First-principles data

Task: estimate the SCAN result for tetragonal TiAlN2 (P4/mmm).
Answer: mean density of states in a window of roughly ±0.4 eV centred on EF 0.265 states/eV per atom

Task: estimate the SOGGA result for orthorhombic KAlSeTe (I2_12_12_1).
Answer: CBM effective mass 0.24 m_0

Q: What does PET-OMat-S (machine-learned potential) give for orthorhombic Sc2ZrSe4 (Cmmm) (remark: without LO-TO splitting)?
A: The maximum zone-center phonon frequency (no LO-TO splitting) is 254 cm-1.

Task: estimate the GGA-PBEsol result for cubic TaMoCo4 (F-43m).
Answer: mean density of states in a window of roughly ±0.2 eV centred on EF 1.707 states/eV per atom, Hill-averaged shear modulus GH 126.5 GPa, VRH Young's modulus 330.9 GPa, elastic stiffness constant C11 435.2 GPa, elastic stiffness constant C12 212.8 GPa and elastic stiffness constant C44 137.9 GPa

Task: estimate the r²SCAN result for Cd4STe3 (Pmm2).
Answer: lowest ω_opt(Γ) (< 0 if imaginary) 33.26 cm-1, direction-averaged lattice contribution to the thermal conductivity at 300 K 4.018 W m⁻¹ K⁻¹ and isotopically pure lattice thermal conductivity κ_pure at 300 K, averaged over x, y and z 4.069 W m⁻¹ K⁻¹

Task: estimate the GGA-PBEsol result for monoclinic Ba4AsSe2I (P2/m).
Answer: cell volume per atom 37.2 Å3/atom

Task: estimate the HSE result for tetragonal Cs2GeCl5I (I4mm).
Answer: computed energy gap 2.20 eV

Q: What does SCAN give for tetragonal MgAg2GeTe4 (I-42m)?
A: The cell volume per atom is 31.4 Å3/atom.

Q: What does r²SCAN+SOC give for orthorhombic V2Pd (Fmmm)?
A: The cell volume per atom is 13.7 Å3/atom.

Q: What does r²SCAN give for monoclinic Ca4SeSF4 (C2/m)?
A: The ⟨ε∞⟩ is 3.288 and the long-wavelength index of refraction (isotropic average) is 1.813.

Q: What does HISS give for Mg2GeO4 (Fd-3m) (-1.5% uniaxial strain along [001])?
A: The cell volume per atom is 9.8 Å3/atom.
In experiments on unstrained Mg2GeO4 (Fd-3m), the volume is 10.01 Å³/atom (diffraction).

Task: estimate the r²SCAN result for SnSi5 (I-4m2) (+2.4% uniaxial strain along [110]).
Answer: elastic strain energy 4.525 meV per atom and uniaxial stress (tension positive) 2.761 GPa

Q: What does GGA-PBEsol give for monoclinic Ti2MoC2 (Cm)?
A: The mean density of states in a window of roughly ±0.4 eV centred on EF is 0.521 states/eV per atom and the highest Gamma-point phonon wavenumber of the calculated cell is 701.0 cm-1.

Task: estimate the GGA-PBEsol result for Ca6S5Se (C2/m) (at 8 GPa).
Answer: cell volume per atom 20.5 Å3/atom

Q: What does HSE give for NbIrGa (P-62m) (remark: doubtful: it includes the strain energy of another functional's geometry)?
A: The ΔEf is -0.72 eV/atom.

Q: What does r²SCAN give for tetragonal MgPt2In (I4/mmm)?
A: The ΔEf is -0.75 eV/atom.